DFT results

α-GeSe by r²SCAN+D4 → bulk modulus 26 GPa [experiment: bulk modulus = 37.9 GPa]
tetragonal KTbTe4 (P4/nbm) by PBEsol → bulk modulus 30 GPa
cubic HfV2O7 (Pa-3) by r²SCAN+U → bulk modulus 78 GPa
tetragonal BiTi2O2 (I4/mmm) by r2SCAN → bulk modulus 88 GPa
monoclinic Na4ZnTeO6 (C2) by r2SCAN → bulk modulus 89 GPa
La2Ni2O5 (C2/c) by r²SCAN+U → bulk modulus 136 GPa
Ca7Bi3O2 (I4/mmm) by r²SCAN+rVV10 → bulk modulus 49 GPa
YCu2 (Imma) by r2SCAN → bulk modulus 87 GPa
orthorhombic La3Ge2Cl (Immm) by r2SCAN → bulk modulus 52 GPa
monoclinic Ni2(TeO3)Cl2 (P2_1/m) by r²SCAN+U+rVV10 → bulk modulus 57 GPa
cubic Sc4Os7Ge6 (Im-3m) by r2SCAN → bulk modulus 200 GPa
NaI3O8 (P-4) by r2SCAN → bulk modulus 19 GPa
hexagonal TbPd2Cu3 (P6/mmm) by r2SCAN → bulk modulus 136 GPa
In2AlP3 (I-4m2) by r²SCAN+rVV10 → bulk modulus 77 GPa
orthorhombic Mg2ZnSe2S (Cmc2_1) by r2SCAN → bulk modulus 58 GPa
rhombohedral LiRuO3 (R3c) by r2SCAN → bulk modulus 160 GPa
orthorhombic DyScS3 (Pnma) by r2SCAN → bulk modulus 82 GPa
half-Heusler NdPdBi by r2SCAN → bulk modulus 81 GPa
rhombohedral BaPb2Bi2 (R-3m) by r²SCAN+rVV10 → bulk modulus 32 GPa
hexagonal Hf2Al3C4 (P6_3/mmc) by r2SCAN → bulk modulus 207 GPa
hexagonal MgTi3 (P6_3/mmc) by r2SCAN → bulk modulus 76 GPa
LaFe4Al8 (I4/mmm) by r2SCAN → bulk modulus 107 GPa
Li2CoGeO4 (Pc) by r²SCAN+U → bulk modulus 89 GPa
Pd3Ge (I4/mcm) by r²SCAN+rVV10 → bulk modulus 175 GPa